Computed values

When gamma-GaSe (space group R3m) is calculated with PET-MAD-S 1.6+D3(BJ) (machine-learned potential), the cell volume per atom is 24 Å³ per atom. In the lab, GaSe (P63/mmc) shows a volume of 24.24 Å³/atom (diffraction).

When Rb2NaLuF6 (space group I4/m) is calculated with DFT-r2SCAN, the lattice parameter a is 6.188 Å, the lattice parameter c is 8.769 Å, the D_calc is 4.776 g/cc and the average nearest-neighbour interatomic distance is 2.314 Å.

When La2PbSnO6 (space group R-3) is calculated with PET-MAD-S 1.6 (machine-learned potential), the cell volume per atom is 16 Å³ per atom.

When AgPtCuAl (space group Pmmm) is calculated with SevenNet-l3i5 (machine-learned potential), the VRH shear modulus G is 39.99 GPa, the isotropic Young's modulus in the Voigt–Reuss–Hill (VRH) scheme is 110.4 GPa, the VRH Poisson's ratio is 0.380, the speed of sound (longitudinal, polycrystalline) is 4.319 km s⁻¹, the transverse sound velocity vt of the polycrystalline aggregate is 1.901 km s⁻¹ and the ΘD (elastic) is 260.5 K.

We ran DFT-PBEsol on O3-NaCoO2 (-2% biaxial strain in the (0001) plane) (remark: without LO-TO splitting) and found that its highest Γ-point phonon frequency is 594 cm^-1. Measurements on unstrained NaCoO2 (R-3m) find a highest zone-centre phonon of 586 cm⁻¹ (powder, Raman scattering).

When Bi2ScAlO6 (space group R-3) is calculated with DFT-r2SCAN, the heat of formation is -2.4 eV atom⁻¹.

When Mn2AlB2 MAB phase is calculated with DFT-r2SCAN, the magnetic moment per atom is 0.2 μB/atom.

When FeSn (space group Cmmm) is calculated with DFT-r2SCAN, the lattice parameter a is 5.314 Å, the length of lattice vector b is 9.187 Å, the lattice parameter c is 4.512 Å, the D_calc is 7.897 g/cc, the average nearest-neighbour interatomic distance is 2.678 Å and the mean bond length at the Sn site for 6-fold coordination is 2.703 Å.

When LuAgOS (space group Cmme) is calculated with DFT-PBEsol, the heat of formation is -1.9 eV atom⁻¹.

We ran PET-OMat-S (machine-learned potential) on ordered EuAg3Al0.5Ga1.5 (space group P-6m2) and found that its lowest ω_opt(Γ) (< 0 if imaginary) is 51.55 cm^-1.

When TaNiCuSi2 (space group I-4m2) is calculated with LAK, the D(E) averaged from about 0.2 eV below to about 0.2 eV above EF is 0.188 states/eV per atom.

When LaCaSi4 (space group I-4m2) (on the lattice of SrCaSi4) is calculated with DFT-r2SCAN, the ρλ product along [001] is 27.65 10⁻¹⁶ Ω m².

We ran DFT-PBEsol on YLuH4 (space group P4/mmm) (1 + 1 superlattice) and found that its bulk resistivity at room temperature is 13 μΩ·cm.

We ran MACE-MPA-0 (machine-learned potential) on Ta2HfVN4 (space group P4mm) and found that its lowest ω_opt(Γ) (< 0 if imaginary) is 71.24 cm^-1.

We ran DFT-r2SCAN on SrAuO2 (space group C2/m) and found that its lowest ω_opt(Γ) (< 0 if imaginary) is 61.07 cm^-1, its isotropic average of the lattice thermal conductivity tensor at 300 K is 6.000 W/mK and its orientation-averaged phonon thermal conductivity at 300 K for isotopically pure material is 6.021 W/mK.

We ran DFT-r2SCAN on LuNbO4 (space group P2/c) and found that its D_calc is 7.798 g/cc, its lattice parameter a is 5.050 Å, its length of lattice vector b is 5.358 Å, its lattice parameter c is 5.246 Å, its angle between the a and c axes of the conventional cell is 95.29 ° and its mean bond length at the Nb site for 6-fold coordination is 2.034 Å.

We ran DFT-r2SCAN on YW2Si2C (space group P4/mmm) and found that its ρλ product along [001] is 17.50 10⁻¹⁶ Ω m².

When Nb2TaMo (space group Cmm2) is calculated with MS-PBEl, the cell volume per atom is 17 Å³ per atom.

We ran DFT-r2SCAN on PtNi (space group R-3m) (on the lattice of CuNi) and found that its magnetic moment per atom is 0.5 μB/atom. Experiment gives unstrained Ni0.5Pt0.5 (alloy, Fm-3m) a saturation moment per atom of 0.22 μB (average moment per atom).

When Ti4Bi2Sb5As (space group Amm2) (-1.2% biaxial strain in the (010) plane) is calculated with DFT-r2SCAN, the D(E) averaged from about 0.4 eV below to about 0.4 eV above EF is 0.382 states/eV per atom, the E(ε) − E(0) is 3.739 meV per atom and the average in-plane normal stress (+ tensile, − compressive) is -2.323 GPa.

We ran DFT (LDA) on MoCuAl (space group Fmmm) and found that its D(E) averaged from about 0.2 eV below to about 0.2 eV above EF is 0.510 states/eV per atom.

When L12 VRh3 (+1.5% uniaxial strain along [111]) is calculated with DFT-r2SCAN, the lowest ω_opt(Γ) (< 0 if imaginary) is 100.3 cm^-1.

We ran HSE06+D3(BJ) on TiSTe (space group R-3m) and found that its cell volume per atom is 22 Å³ per atom.

We ran PET-OMat-S (machine-learned potential) on NaScO2 (space group I-42d) and found that its lowest ω_opt(Γ) (< 0 if imaginary) is 169.9 cm^-1.

When MgBeZnSe3 (space group P3m1) is calculated with PBEsol+D3(BJ), the hole conductivity effective mass (directional harmonic mean) is 0.337 m₀.

When TiMo2Ni9 (space group Fmmm) is calculated with DFT-r2SCAN, the cell volume per atom is 12 Å³ per atom.

We ran DFT-r2SCAN on BaAuCuZn (space group R3m) and found that its bulk resistivity at room temperature is 23 μΩ·cm.

We ran r²SCAN+D4 on Cu2AuAsSe4 (space group I-42m) and found that its D(E) averaged from about 0.4 eV below to about 0.4 eV above EF is 0.303 states/eV per atom.

We ran DFT-r2SCAN on Sc4TiVCo6 (space group C2/m) (remark: doubtful) and found that its D_calc is 6.022 g/cc, its average nearest-neighbour interatomic distance is 2.575 Å, its lattice parameter a is 8.716 Å, its length of lattice vector b is 6.129 Å, its lattice parameter c is 6.882 Å and its angle between the a and c axes of the conventional cell is 108.5 °.

When Li3ErBi2 (space group P-3m1) is calculated with PET-OMat-S (machine-learned potential), the lowest ω_opt(Γ) (< 0 if imaginary) is 64.77 cm^-1.

When Gd3Pd5RhIn3 (space group Imm2) is calculated with DFT-r2SCAN, the calculated bandgap energy is 0.0 eV.

When ordered Mg0.5Zn0.5O (space group P4/mmm) (at 10 GPa) is calculated with DFT-HSE06, the calculated bandgap energy is 3.7 eV. When Mg0.5Zn0.5O (alloy) is measured, the band gap is 4.5 eV (film).